Computed values

We ran vdW-DF2 on Nb2MoGe2 (niobium molybdenum germanide) (space group P4/mbm) and found that its volume per atom is 17.6 A^3/atom.

We ran PET-OMAD-S (machine-learned potential) on SrCaMg2Zn2Ge4 (space group C222) and found that its volume per atom is 20.7 A^3/atom.

We ran r2SCAN meta-GGA on RbCdIrCl6 (space group P312) and found that its volume per atom is 29.9 A^3/atom.

We ran DFT (PBEsol) on Fe8Si (iron silicide) (space group I4/mmm) (remark: doubtful) and found that its volume per atom is 10.1 A^3/atom.

We ran BEEF-vdW on K2MgH4 (potassium magnesium hydride) (space group I4/mmm) and found that its volume per atom is 16.3 A^3/atom. Measurements on it find a volume of 15.82 Å³/atom (diffraction).

When Cu12GaGe3 (space group Fmm2) is calculated with PET-OMAD-S (machine-learned potential), the volume per atom is 12.1 A^3/atom.

We ran DFT (PBEsol) on the Pt-Ag compound Pt4Ag (space group R-3m) and found that its volume per atom is 15.3 A^3/atom.

When Zr3PtN (zirconium platinum nitride) (space group Cmcm) is calculated with r2SCAN meta-GGA, the volume per atom is 17.1 A^3/atom.

We ran SevenNet-0 (machine-learned potential) on Cs2RuF2I4 (space group I4/mmm) (remark: doubtful: it relaxed to a cell whose proportions differ from the given one's by over 8%) and found that its volume per atom is 38.6 A^3/atom.

We ran r2SCAN meta-GGA on the Sc-Ru-Cu compound Sc8RuCu2 (space group C2/m) and found that its volume per atom is 20.2 A^3/atom.

When the Ca-Al compound Ca2Al3 (space group Fdd2) is calculated with r2SCAN+D4, the volume per atom is 24.2 A^3/atom.

We ran r2SCAN meta-GGA on Ti2MnRh2AuAlGa (space group I212121) and found that its volume per atom is 14.2 A^3/atom.